formula  symmetry  case  theory  remark  result  observed
indium monoantimonide-I  -  -  LDA  -  volume 33.7 Å³ per atom  volume 34.12 Å³/atom (diffraction)
Ga2InAs2Sb  P3m1  Te_Sb, substitution level 1/4  PBE  -  electronic DOS in a window of about ±0.4 eV centered on the Fermi energy 0.126 states/eV per atom  -
SnSi3Ge4  Amm2  Sb_Sn, 1-in-4 doping, with -2% equibiaxial strain parallel to (001)  PBE  -  substitution energy 0.44 eV  -
wurtzite aluminium nitride(11-20)  P63mc  thickness t = 9.4 Å  PBE+D3  -  calculated Eg 2.96 eV  bulk AlN (wurtzite, P63mc): band gap 6.2 eV (300 K, direct)
SnGeO2  P4mm  -  rVV10  -  volume 16.8 Å³ per atom  -
Mg3PAs  Pm  Ag_Mg (site 1 of 3), substitution level 1/18  PBEsol  -  calculated width of the largest electronic gap close to EF 0.900 eV; calculated highest occupied to lowest unoccupied eigenvalue gap 0.000 eV  -
cubic GaV4S8  -  -  PBEsol  -  lattice constant a 9.545 angstrom; volumetric mass density 4.047 g/cc; mean nearest-neighbour distance 2.275 angstrom; separation of the closest pair of atoms 2.266 angstrom  a = 9.665 Å (295 K, synchrotron powder X-ray diffraction)
η-Sn4Au  Ccce  -  optB88-vdW  -  ΔEf 0.02 eV atom⁻¹  Sn4Au (phase not stated): formation enthalpy -9.25 kcal/mol (298.15 K)
PbMgS2(010)  Pmmn  thickness t = 8.5 Å  PBEsol  -  surface energy 0.28 J/m2  -
zinc-blende CdTe  F-43m  (110) surface, 11.5 Å film  PBEsol  -  electron affinity χ 3.93 eV  CdTe (F-43m): electron affinity 4.5 eV (300 K)
boron nitride  Fmm2  isolated sheet, 3 ML  HSE06@PBE  -  calculated Eg 5.13 eV  BN (hexagonal, trilayer, P63/mmc): band gap 6.2 eV (few layers, doped, 3 layers, 4.7 K, scanning tunnelling spectroscopy)
HfSiO4  P63mc  (10-10) surface, 5.1 Å film  MACE-MPA-0+D3(BJ) (machine-learned potential)  -  surface energy 0.42 J/m2  -
Ga2In2AsSb3  P1  Ti_Ga (next to 4 Sb), substitution level 1/8  r2SCAN  -  lattice constant a 4.434 angstrom; lattice parameter b 7.662 angstrom; lattice constant c 7.626 angstrom; average distance from the dopant site to its 4 nearest neighbors 2.706 angstrom; relative variation of the volume per atom 0.641 %  -
MoW3Te3Se5  Pm  -  r2SCAN  -  electronic DOS in a window of about ±0.4 eV centered on the Fermi energy 0.233 states/eV per atom  -
GaScN2  R-3m  C_N, substitution level 1/14  PBEsol  doubtful: it includes the strain energy of another functional's geometry  substitution energy 3.75 eV  -
TaSnTiS6  R3  -  r2SCAN  -  electronic DOS in a window of about ±0.2 eV centered on the Fermi energy 0.196 states/eV per atom  -
fcc elemental ruthenium(001)  -  thickness t = 5.6 Å  LDA  -  electronic DOS in a window of about ±0.2 eV centered on the Fermi energy 1.645 states/eV per atom  -
zinc silicon diphosphide  R3m  -  PBEsol  -  lattice constant a 3.770 angstrom; lattice constant c 18.38 angstrom; volumetric mass density 3.422 g/cc; mean nearest-neighbour distance 2.244 angstrom; separation of the closest pair of atoms 2.173 angstrom  ZnSiP2 (I-42d): density 3.39 g/cm³ (X-ray)
Mn6MgGe6  P6/mmm  -  PBEsol  -  electronic DOS in a window of about ±0.4 eV centered on the Fermi energy 0.681 states/eV per atom; spin polarisation near the Fermi level 2.43 %; highest spin moment of any atom 1.965 Bohr magnetons  ordered moment 2.02 μB (for Mn, 1.4 K, neutron powder diffraction)
TiZr2HfSi4  Pm  W_Zr (site 1 of 2), substitution level 1/8  r2SCAN  -  lattice constant a 5.195 angstrom; lattice parameter b 3.737 angstrom; lattice constant c 6.801 angstrom; average distance from the dopant site to its 7 nearest neighbors 2.652 angstrom; relative variation of the volume per atom -1.766 %  -
NaRbHI(110)  P4mm  thickness t = 12.3 Å  AM05  -  electron affinity χ 0.90 eV  -
HfZr2Ta3N6  P-62m  -  PET-OMAD-S (machine-learned potential)  -  bulk modulus 271 GPa  -
hexagonal gadolinium(III) oxide(0001)  -  thickness t = 5.8 Å  HSE06+D3(BJ)  -  highest spin moment of any atom 6.849 Bohr magnetons  -
manganese selenophosphate  R-3  -  rev-vdW-DF2  not the ground state  magnetization M 0.91 μB per atom  -